Computed values

compound & space group & system & functional & result \\
\hline
ZnLuRbSe$_3$ & Cmcm, #63 & - & the study of doping limits (r2SCAN+rVV10, against HSE06's band edges) & n-type doping limit (E$_{CBM}$ − E$_F$) 0.68 eV; VBM-referenced Fermi energy at the hole-doping limit -0.21 eV \\
PtNi$_8$ & I4/mmm, #139 & - & r²SCAN & net magnetization 0.7 μB per atom \\
LaCsP$_2$S$_6$ & P2$_1$/c, #14 & - & an estimate of Ce³⁺'s light (PBEsol ΔSCF and a learned potential's force constants) & estimated Stokes shift for trivalent cerium 0.36 eV; estimated spectral width of each of the two luminescence bands of trivalent cerium at 300 K 233 meV \\
Hf$_5$MgN$_5$ & C2/m, #12 & (20-1) facet & r²SCAN & surface formation energy 1.6 J m⁻² \\